Task: estimate the SevenNet-l3i5 (machine-learned potential) result for hafnium tin sulfide (HfSnS₄) in P-42₁m.
Answer: volume 23.3 Å³ per atom

Q: What does MACE-MPA-0 (machine-learned potential) give for gold indium tin antimonide (Au₂In₂SnSb) in Amm2?
A: The volume is 25.8 Å³ per atom.

As measured, ZrO2 (P21/c) has a volume of 11.70 Å³/atom (diffraction).
Task: estimate the rigid-ion Morse (force field) result for monoclinic zirconium oxide.
Answer: volume 11.8 Å³ per atom

Q: What does DFT-PBEsol give for intermetallic Fe₃Co₂ in I4/mmm?
A: The volume is 11.0 Å³ per atom.

Measurements on SiC (24-layer polytype, R3m) find a volume of 10.37 Å³/atom (diffraction).
Q: What does PET-OMAD-S (machine-learned potential) give for 4H-silicon carbide?
A: The volume is 10.4 Å³ per atom.

Experimentally, CdTe (F-43m) has a volume of 34.01 Å³/atom (diffraction).
Q: What does SevenNet-l3i5 (machine-learned potential) give for wurtzite cadmium telluride?
A: The volume is 36.4 Å³ per atom.

Q: What does RPBE give for intermetallic Zn₃Pb in Pm-3m?
A: The volume is 20.2 Å³ per atom.

Task: estimate the bond-order (force field) result for ordered CdTe₀.₂₅Se₀.₇₅ in P-43m.
Answer: volume 29.1 Å³ per atom

In experiments on OsO2 (P42/mnm), the volume is 10.75 Å³/atom (diffraction).
Task: estimate the DFT (r2SCAN) result for rutile-type osmium dioxide.
Answer: volume 10.7 Å³ per atom

Q: What does DFT (r2SCAN) give for Mg2CdZnTeSO2 in Pm?
A: The volume is 18.9 Å³ per atom.

Task: estimate the PET-OMat-S (machine-learned potential) result for ordered Si₀.₅Ge₀.₅ in Pmma.
Answer: volume 21.9 Å³ per atom

Task: estimate the DFT-PBE result for bismuth zinc sulfide (Bi₂ZnS₄) in I-42d.
Answer: volume 26.5 Å³ per atom